Calculated properties

Ga4Al4P5As3 (space group Pmm2), at 8 GPa
functional: PBEsol+D3(BJ)
V/N: 19.3 Å^3/atom

Co3Pt4Cu (space group P4/mmm, No. 123)
functional: HSE03
V/N: 14.1 Å^3/atom

IrF4 (space group Fdd2, No. 43), -0.5% biaxial strain in the (100) plane
functional: MACE-MPA-0 (machine-learned potential)
remark: doubtful: it relaxed to a cell whose proportions differ from the given one's by over 8%
V/N: 14.2 Å^3/atom

SrScS2 (space group R-3m)
functional: PET-OMAD-S (machine-learned potential)
V/N: 20.9 Å^3/atom

Sn2As2Se5 (space group P-3m1), P-3m1 order with 0% unlike pairs
functional: rev-vdW-DF2
V/N: 24.5 Å^3/atom

PdPt4 (space group C2/m, No. 12), at 12 GPa
functional: PET-OMat-S (machine-learned potential)
V/N: 14.8 Å^3/atom

Mg2Hf7O16 (space group R-3, No. 148)
functional: SevenNet-0 (machine-learned potential)
V/N: 12.0 Å^3/atom

InGeTe3 (space group P-31m, No. 162), -0.5% biaxial strain in the (0001) plane
functional: rev-vdW-DF2
V/N: 31.7 Å^3/atom

hcp In
functional: DFT (PBEsol)
V/N: 25.7 Å^3/atom
measured: In (I4/mmm): volume 25.49 Å³/atom (diffraction)

Sr2Pb4O4BrCl3 (space group P1), -3% biaxial strain in the (001) plane
functional: r2SCAN+rVV10
V/N: 23.3 Å^3/atom

Co6SiSb (space group P4/mmm), -1.5% uniaxial strain along [001]
functional: DFT (PBEsol)
V/N: 11.1 Å^3/atom

Y2Rh6Al3B (space group P-6m2, No. 187)
functional: DFT (r2SCAN)
V/N: 15.9 Å^3/atom

ScTa2Sn4 (space group I4/mmm)
functional: DFT (r2SCAN)
V/N: 21.7 Å^3/atom

NiAu2Cu5 (space group Pmmm, No. 47)
functional: DFT (r2SCAN)
V/N: 13.0 Å^3/atom

KYZnCl6 (space group P312, No. 149)
functional: DFT (PBEsol)
V/N: 28.5 Å^3/atom

Co4AsP3Te4 (space group Cm, No. 8)
functional: DFT (r2SCAN)
V/N: 17.4 Å^3/atom

BaCaMnCoO5 (space group I4/mmm, No. 139)
functional: DFT (PBEsol)
remark: doubtful
V/N: 11.7 Å^3/atom

orthorhombic IrSi, +3% uniaxial strain along [010]
functional: OFR2
V/N: 14.3 Å^3/atom
measured: unstrained IrSi (Pnma): volume 13.99 Å³/atom (diffraction)

Sr2LaFe3O9 (space group P-3m1, No. 164)
functional: DFT (r2SCAN)
V/N: 11.4 Å^3/atom

orthorhombic inverse perovskite Ca3SiO (space group Pnma, No. 62), +0.5% biaxial strain in the (010) plane
functional: PET-MAD-S 1.6 (machine-learned potential)
V/N: 20.9 Å^3/atom
measured: unstrained Ca3SiO (Pnma): volume 20.98 Å³/atom (diffraction)

FeSn8 (space group P-62m, No. 189)
functional: vdW-DF2
V/N: 30.7 Å^3/atom

Co3Se2 (space group Cmcm, No. 63)
functional: DFT (PBEsol)
V/N: 12.7 Å^3/atom

NiPtPdSi3 (space group P4mm, No. 99), at 20 GPa
functional: MACE-MPA-0 (machine-learned potential)
remark: doubtful: it relaxed to a cell whose proportions differ from the given one's by over 8%
V/N: 12.3 Å^3/atom

Ca4Bi2O (space group I4/mmm, No. 139), +1.5% uniaxial strain along [100]
functional: DFT (r2SCAN)
V/N: 26.8 Å^3/atom

UCu2P2 (space group P-3m1, No. 164), +0.75% biaxial strain in the (10-10) plane
functional: SevenNet-l3i5 (machine-learned potential)
V/N: 16.8 Å^3/atom

Ni2Ag2In5Bi (space group P3m1, No. 156), -1.5% biaxial strain in the (0001) plane
functional: hybrid DFT (HSE06)
V/N: 21.0 Å^3/atom

C3F5AuClN (space group P21/m)
functional: rVV10
V/N: 15.7 Å^3/atom

PbO (space group Amm2, No. 38)
functional: PET-OMAD-S (machine-learned potential)
V/N: 23.5 Å^3/atom
measured: PbO (P4/nmm): volume 19.64 Å³/atom (diffraction)

Tl6WO12 (space group R-3, No. 148)
functional: DFT (PBEsol)
V/N: 13.6 Å^3/atom

CaTiGe2O7 (space group C2, No. 5), -0.5% biaxial strain in the (001) plane
functional: hybrid DFT (HSE06)
V/N: 12.3 Å^3/atom

C4H2N10O7 (space group Pc, No. 7), at 6 GPa
functional: r2SCAN+D3(BJ)
V/N: 8.9 Å^3/atom
measured: C4H2N10O7 (Pc) at ambient pressure: volume 10.80 Å³/atom (173 K, diffraction)

GdMnRuPb2 (space group I-4m2, No. 119)
functional: DFT (PBEsol)
V/N: 21.8 Å^3/atom